DFT results

According to rev-vdW-DF2, MgSnO2 (#99) (remark: doubtful) has a hole mass (harmonic mean over directions) of 2.647 m_e. According to DFT (PBE), TaSi2CGe2 (P3m1) has a volume of 18.1 Å³/atom. At the GFN1-xTB (tight binding) level, germanium (#63) shows an elastic Debye temperature of 264.8 K. In the lab, Ge (phase not stated) shows a Debye temperature of 373 K (calorimetric, crystalline). According to PW91, ordered Ga0.75Al0.25As (#8) (-4.5% biaxial (010) strain at constant perpendicular cell length) has a calculated smallest direct gap of 0.765 eV. In the lab, Ga0.75Al0.25As (alloy, F-43m) shows a band gap of 1.81 eV (film, 300 K, direct, reflectivity). At the DFT (PBEsol) level, BaSr2Ti3O9 (#164) shows a mean electron effective mass of 0.55 m_e. According to PET-OMat-S (machine-learned potential), FePdB2 (#38) has a shear modulus (Hill average) of 89.29 GPa and a Young's modulus (Hill average) of 236.1 GPa. According to DFT (PBE), Heusler MnNi2Ge (at 10 gigapascals) has a net magnetic moment of 0.95 μB/atom. According to GFN1-xTB (tight binding), BN (Fm-3m) has a shear modulus (Hill average) of 285.6 GPa, a Young's modulus (Hill average) of 683.1 GPa, an energy relative to the R3m structure of 1696 meV/atom and a Poisson's ratio (Hill average) of 0.196. As measured, BN (cubic, F-43m) has a shear modulus of 405 GPa (polycrystal, 298 K, binderless sintered, grain size 2-12 um) and a Poisson's ratio of 0.12. As measured, BN (hexagonal, P63/mmc) has a Young's modulus of 33.9 GPa (ceramic, 296 K, hot-pressed, anisotropic, perpendicular direction). According to DFT (r2SCAN), InHF2 (P4/mmm) (+3% biaxial strain in the (001) plane, other dimensions held) has a calculated band gap of 1.45 eV. At the DFT (LDA) level, ordered GeSe0.5Te0.5 (#123) (at 1.5 gigapascals) shows a volume of 22.8 Å³/atom. At the vdW-DF-cx level, magnesium germanium nitride (#160) ((0001)-plane biaxial strain: +1.5%) (remark: without LO-TO splitting) shows a highest zone-center phonon frequency of 771 cm-1. According to PBE+D3(BJ), SnCdO2 (#99) (cell parameters taken from SnZnO2) has a mean distance to the nearest neighbour of 2.190 Å and a mean distance from the Cd site to its 4 nearest neighbours of 2.231 Å. At the HSE06@PBE level, YInAlGaO6 (#146) ((0001)-plane biaxial strain: -0.5%) shows a calculated smallest direct gap of 4.675 eV. According to PBE0@PBE, LiTaO3 (R-3c) has a calculated band gap of 5.82 eV. In the lab, LiTaO3 (R3c) shows a band gap of 4.7 eV. According to rSCAN, a sheet of WMoSe4 (+2% biaxial strain in its plane) has an energy relative to the unstrained cell of 10.86 meV/atom and a mean in-plane stress, positive in tension of 2.777 N/m. According to DFT (PBEsol), InAl5P6 (#8) has a hole mass (harmonic mean over directions) of 0.327 m_e. According to DFT (PBE), rock-salt niobium nitride has a density of states within about 0.2 eV of the Fermi level of 0.469 states/eV per atom, a mean Fermi velocity of 8.467 10⁵ m/s, a shear modulus (Hill average) of 125.1 GPa, a Young's modulus (Hill average) of 330.7 GPa, an elastic constant C11 of 652.7 GPa and an elastic constant C12 of 138.6 GPa. As measured, it has a shear modulus of 165 GPa (Voigt average of elastic constants measured by neutron scattering), a Young's modulus of 360 GPa (cubic, 298 K), a C11 of 608 GPa (295 K, neutron scattering) and a C12 of 134 GPa (295 K, neutron scattering). According to SevenNet-l3i5 (machine-learned potential), NbW (#65) has a bulk modulus of 245 GPa. According to SevenNet-l3i5+D3(BJ) (machine-learned potential), Ga4PN3 (P-43m) (at 5 GPa) has a volume of 12.6 Å³/atom. According to DFT (PBE), ordered In0.5Al0.5N (#156) (+1% [0001] uniaxial strain) has an energy relative to the unstrained cell of 1.111 meV/atom and a uniaxial stress, positive in tension of 2.646 GPa. At the DFT (PBE) level, HfTiGe2 (R-3m) shows a resistivity times mean free path, ρλ (in the basal plane) of 41.27 10⁻¹⁶ Ω m² and a resistivity times mean free path, ρλ (along c) of 32.31 10⁻¹⁶ Ω m². At the DFT (r2SCAN) level, Ge2BiSb3Te8 (#8) (+3% [010] uniaxial strain) shows an energy relative to the unstrained cell of 4.562 meV/atom and a uniaxial stress, positive in tension of 1.451 GPa. At the rev-vdW-DF2 level, ordered Sn0.5Ge0.5S0.5Te0.5 (#160) shows a lowest optical phonon at the zone centre (negative if imaginary) of 62.64 cm⁻¹. According to DFT (PBE), FeCoPt2B4 (#6) ((100)-plane biaxial strain: +0.8%) has a calculated band gap of 0.00 eV.